A sheet of ordered Hf0.6Zr0.4S2 (+1.5% uniaxial strain along the shortest lattice vector) was studied in r²SCAN, where its computed energy band gap equals 1.6 eV.
Within LDA, cubic ZrN is found to have a C44 of 125.5 GPa, a Poisson's ratio (Hill) of 0.254, a longitudinal sound velocity vl (polycrystalline) of 8.206 km s⁻¹, a S-wave velocity of the polycrystalline material of 4.715 km s⁻¹ and a Debye temperature from elastic constants of 687.4 K. Measurements on it find a C44 of 138 GPa (295 K, neutron scattering), a Poisson's ratio of 0.25 and a Debye temperature of 515 K (calorimetric, heat capacity).
Se (P3121) ((0001) in-plane biaxial strain of -3%) was studied in PBE+D3(BJ), where its E(ε) − E(0) equals 5.095 meV/atom and its average in-plane stress (tensile positive) equals -1.147 GPa.
Within PBE+U, B6 Gd3 Si1 W1 (Cmcm) is found to have an atomic volume of 13 Å³/atom.
Within Stillinger-Weber (force field), Zn6STe5 (Cm) (+2% biaxial strain in the (010) plane) is found to have an E(ε) − E(0) of 6.824 meV/atom and an average in-plane stress (tensile positive) of 2.027 GPa.
C5 Pb1 Si4 (P3m1) was studied in r²SCAN, where its electron band mass equals 0.39 m_0.
Within PBE+D4, chalcopyrite AgInSe2 (pressurized to 3 GPa) is found to have a computed energy band gap of 0.0 eV. When AgInSe2 (chalcopyrite, I-42d) at ambient pressure is measured, the band gap is 1.24 eV.
Within r²SCAN+D3(BJ), Bi2 S3 (R-3m) ((0001) in-plane biaxial strain of -0.75%) is found to have a computed minimum direct band gap of 1.061 eV. Measurements on Bi2 S3 (Pnma) find a smallest direct gap of 1.7 eV (electrodeposited film).
Within GGA-PBEsol, Cl6 Ge1 K2 Sn1 (Pm) is found to have an atomic volume of 29 Å³/atom.
BiLaO3 (R3c) (at 5 GPa) was studied in r²SCAN+rVV10, where its bulk modulus B0 equals 106 GPa.
HfAl3 (Pm-3m) (on the lattice of HfRh3) was studied in r²SCAN, where its ⟨dNN⟩ equals 2.767 Å and its mean Al-site bond distance (CN = 12) equals 2.767 Å.
Within GGA-PBE, Al2 In1 P3 (P3m1) is found to have an orientationally averaged effective hole mass (harmonic average) of 0.299 m_0.
Pt5 Sr2 Zn5 (Amm2) was studied in GGA-PBE, where its near-Fermi-level density of states (DOS, window half-width ≈ 0.4 eV) equals 0.384 states/eV per atom.
Within GGA-PBE, a sheet of Sn3GeSSe7 (+2% biaxial strain in its plane) (remark: doubtful) is found to have an IP of 6.2 eV.
CuSiP2 (I-42d) (+2.4% biaxial strain in the (001) plane) was studied in PET-OMat-S (machine-learned potential), where its E(ε) − E(0) equals 5.935 meV/atom and its average in-plane stress (tensile positive) equals 2.231 GPa.
Within HSE06@PBE, a sheet of ordered MoS0.5Se1.5 (remark: doubtful) is found to have an electron affinity χ of 3.3 eV.